According to LDA, orthorhombic ordered Ga₀.₅Al₀.₅Sb (#25) has a directional harmonic mean hole mass ⟨1/mh*⟩⁻¹ of 0.088 m₀. At the WC level, orthorhombic Ta₂NbW₅ (#65) shows a DOS within ~0.4 eV of EF of 0.538 states/eV per atom. According to PET-OMAD-S+D3(BJ) (machine-learned potential), orthorhombic C₁₃H₆F₃I₂N (#19) (at 2 GPa) has a V/N of 11.4 Å^3/atom. Experiment gives C13H6F3I2N (P212121) at ambient pressure a volume of 13.91 Å³/atom (120 K, diffraction). According to HISS, a sheet of NpSO5 (+2.4% biaxial strain in its plane) has a computed band-gap energy of 4.11 eV. At the HSE06+D3 level, hexagonal ZrS₂ (zirconium disulfide) (#186) (-0.5% biaxial strain in the (0001) plane) shows a V/N of 23.3 Å^3/atom. At the r2SCAN+rVV10 level, tetragonal MgGeO₃ (magnesium metagermanate) (#99) (remark: doubtful) shows a directional harmonic mean hole mass ⟨1/mh*⟩⁻¹ of 1.157 m₀. At the DD-r2SCANH level, Sr2TeSeV4O16 (C2/m) shows a computed band-gap energy of 2.88 eV. According to rev-vdW-DF2, Au2CuSn (Fm-3m) (at 6 GPa) has a V/N of 17.5 Å^3/atom. According to HSE06, monoclinic SiO₂ (silica) (#9) has a min. O–1NN distance of 1.602 Å and a longest O–neighbour distance in the first coordination sphere of 1.609 Å. At the HSE06 level, CeCu2Pb2 (I4/mmm) shows a DOS within ~0.2 eV of EF of 0.258 states/eV per atom, a degree of spin polarisation around EF of -1.27 % and a largest local spin magnetic moment μ_spin of 1.016 μB. According to HSE06, tetragonal ordered PbNb₀.₅Ta₀.₅O₃ (#123) (at 4 GPa) has a DOS within ~0.2 eV of EF of 0.274 states/eV per atom. According to PBEsol+DMFT, trigonal ordered Hf₀.₅Ti₀.₅SeTe (#164) has a maximum dynamically screened moment of a d shell in the paramagnetic state of 0.132 μB, a max. d-shell μ_inst of 1.453 μB and a quasiparticle mass enhancement of 1.102. According to HLE17, rhombohedral SiCl₃ (#148) has a computed direct gap Eg,dir of 5.929 eV. At the LDA level, tetragonal CrPt₅P (#123) (spins alternating (110) planes) shows a net spin moment of 0.00 μB/atom. According to r2SCAN, trigonal NaCa₃Ta₂O₉ (#164) has a DOS within ~0.4 eV of EF of 0.514 states/eV per atom. At the HSE06 level, tetragonal CaTa₂O₆ (calcium metatantalate) (#123) shows a unit cell dimension a of 3.908 Å, a unit-cell edge length c of 7.885 Å, a density of 6.865 g/cm3 and a ⟨dNN⟩ of 2.033 Å. At the r2SCAN level, orthorhombic Ru₆Al₅Ge (#65) shows a DOS within ~0.4 eV of EF of 0.631 states/eV per atom. According to PBEsol, tetragonal ErZrBi (#129) (remark: doubtful: the cells may be in different spin or electronic states, so their differences needn't come from the stated change) has a DOS within ~0.2 eV of EF of 3.022 states/eV per atom, a degree of spin polarisation around EF of -77.74 % and a largest local spin magnetic moment μ_spin of 2.429 μB. According to PBEsol, Ag3Co3Al (R3m) has a DOS within ~0.2 eV of EF of 1.003 states/eV per atom, a degree of spin polarisation around EF of -55.92 % and a largest local spin magnetic moment μ_spin of 1.754 μB. At the r2SCAN+D3(BJ) level, triclinic C₁₈H₁₀O₄ (#2) shows a ΔEf of -0.24 eV/atom. According to HSE06, SrBa2YTe4 (P2/m) has a computed band-gap energy of 0.00 eV. According to r2SCAN, orthorhombic Co₅Al₆ (#71) (+1.6% uniaxial strain along [100]) has a DOS within ~0.4 eV of EF of 0.397 states/eV per atom, an E(ε) − E(0) of 2.993 meV/atom and a uniaxial tensile stress (negative in compression) of 4.925 GPa. According to r2SCAN+D3(BJ), 1T-vanadium ditelluride (#164) (spins ferromagnetic) has a ΔEf of -0.44 eV/atom. According to PET-MAD-S 1.6 (machine-learned potential), orthorhombic V₂Rh₃ (#71) has a V/N of 13.7 Å^3/atom. According to r2SCAN, monoclinic Ti₄Co₂AgIn₄ (#10) (+2.4% biaxial strain in the (001) plane) (remark: doubtful: the average over energy may be far from the value at the Fermi level itself, and can even change the other way) has a DOS within ~0.4 eV of EF of 0.652 states/eV per atom. According to rVV10, triclinic C₁₄H₁₂Ag₂F₆N₄S₄ (#2) has a V/N of 12.7 Å^3/atom. According to HSE03, tetragonal Cd₃PtAu₂ (#123) has a computed band-gap energy of 0.00 eV. At the AM05 level, orthorhombic Zr₃W₃Ir₂ (#25) shows a DOS within ~0.2 eV of EF of 0.702 states/eV per atom. According to r2SCAN, tetragonal PdCuSn₄ (#123) (on the lattice of PdAgSn4) has a ⟨dNN⟩ of 2.859 Å and an average of the 8 shortest interatomic distances from the Cu site of 2.857 Å. According to r2SCAN, monoclinic Ru₆CuRhAl₁₆ (#12) (+2% biaxial strain in the (001) plane) has a unit cell dimension a of 10.10 Å, a b-axis length of 8.577 Å, a unit-cell edge length c of 8.819 Å, a density of 5.925 g/cm3, a ⟨dNN⟩ of 2.578 Å and a min. Cu–1NN distance of 2.573 Å. According to r2SCAN+D3(BJ), triclinic C₄₆H₄₄N₆Se₂ (#2) has a minimum optical phonon frequency ω_min at the Γ point (imaginary modes negative) of 32.54 cm^-1. According to r2SCANh, orthorhombic N (nitrogen) (#71) has a computed band-gap energy of 9.01 eV. In experiments on N2 (Pa-3), the optical gap is 8.5 eV (film, 6 K, VUV absorption).